crystal  symmetry  experiment  theory  result
SrP4  P2_1/c, monoclinic  -  r²SCAN+rVV10  gap slope with pressure -61.6 meV/GPa; calculated gap slope with log volume 2.90 eV; calculated least direct gap slope with log volume 1.92 eV; hydrostatic bulk modulus 47.2 GPa
Na3AsSe3  P2_13, cubic  -  r²SCAN+rVV10  gap slope with pressure -12.8 meV/GPa; calculated gap slope with log volume 0.30 eV; calculated least direct gap slope with log volume 0.44 eV; hydrostatic bulk modulus 23.2 GPa
LaAu2O4  C2/c, monoclinic  -  r²SCAN  gap slope with pressure -1.4 meV/GPa; calculated gap slope with log volume 0.20 eV; calculated least direct gap slope with log volume 0.04 eV; log moment slope with log volume 0.18; hydrostatic bulk modulus 140 GPa
AgRhF6  P2_1/c, monoclinic  -  r²SCAN  gap slope with pressure 3.1 meV/GPa; calculated gap slope with log volume -0.08 eV; calculated least direct gap slope with log volume 0.40 eV; log moment slope with log volume -0.01; hydrostatic bulk modulus 26.8 GPa
CoInTeO6  P312, trigonal  -  r²SCAN+U  gap slope with pressure 39.0 meV/GPa; calculated gap slope with log volume -7.04 eV; calculated least direct gap slope with log volume -7.61 eV; hydrostatic bulk modulus 180 GPa
ordered SrTe0.8S0.2  I4/mmm, tetragonal  -  r²SCAN+rVV10  gap slope with pressure -66.0 meV/GPa; calculated gap slope with log volume 2.53 eV; calculated least direct gap slope with log volume 2.40 eV; hydrostatic bulk modulus 38.4 GPa
ZnP4  P41212  -  r²SCAN  gap slope with pressure -57.0 meV/GPa; calculated gap slope with log volume 4.04 eV; calculated least direct gap slope with log volume 2.26 eV; hydrostatic bulk modulus 71.0 GPa
InAlN2  Pna21  -  r²SCAN  gap slope with pressure 29.4 meV/GPa; calculated gap slope with log volume -5.13 eV; calculated least direct gap slope with log volume -5.13 eV; hydrostatic bulk modulus 174 GPa
TaBr2F2  Immm, orthorhombic  -  r²SCAN+rVV10  gap slope with pressure -47.9 meV/GPa; calculated gap slope with log volume 0.81 eV; calculated least direct gap slope with log volume 0.29 eV; hydrostatic bulk modulus 17.0 GPa
Co10Ge3O16  R-3m, rhombohedral  -  r²SCAN+U  gap slope with pressure 23.1 meV/GPa; calculated gap slope with log volume -4.22 eV; calculated least direct gap slope with log volume -3.81 eV; log moment slope with log volume 0.07; hydrostatic bulk modulus 182 GPa
2H-AgGaO2  -  AgGaO2 (3-layer polytype, R-3m): bulk modulus 169 GPa (powder, synchrotron XRD to 9.7 GPa)  r²SCAN  gap slope with pressure 18.4 meV/GPa; calculated gap slope with log volume -2.89 eV; calculated least direct gap slope with log volume -4.41 eV; hydrostatic bulk modulus 157 GPa
Nb2F5  Im-3m  -  r²SCAN  gap slope with pressure -1.2 meV/GPa; calculated gap slope with log volume 0.09 eV; calculated least direct gap slope with log volume -1.77 eV; log moment slope with log volume -0.02; hydrostatic bulk modulus 74.7 GPa
CaLaAsSe  R3m, rhombohedral  -  r²SCAN+rVV10  gap slope with pressure -43.9 meV/GPa; calculated gap slope with log volume 2.56 eV; calculated least direct gap slope with log volume 2.22 eV; hydrostatic bulk modulus 58.2 GPa
NbPtGa  F-43m, cubic  -  r²SCAN  gap slope with pressure 0.4 meV/GPa; calculated gap slope with log volume -0.06 eV; calculated least direct gap slope with log volume -0.14 eV; hydrostatic bulk modulus 182 GPa
Sr5SnS6  C2/m, monoclinic  -  r²SCAN+rVV10  gap slope with pressure -86.6 meV/GPa; calculated gap slope with log volume 4.80 eV; calculated least direct gap slope with log volume 4.55 eV; hydrostatic bulk modulus 55.5 GPa
AgCuSe  Cmcm, orthorhombic  -  r²SCAN  gap slope with pressure 14.7 meV/GPa; calculated gap slope with log volume -0.55 eV; calculated least direct gap slope with log volume -0.56 eV; hydrostatic bulk modulus 37.0 GPa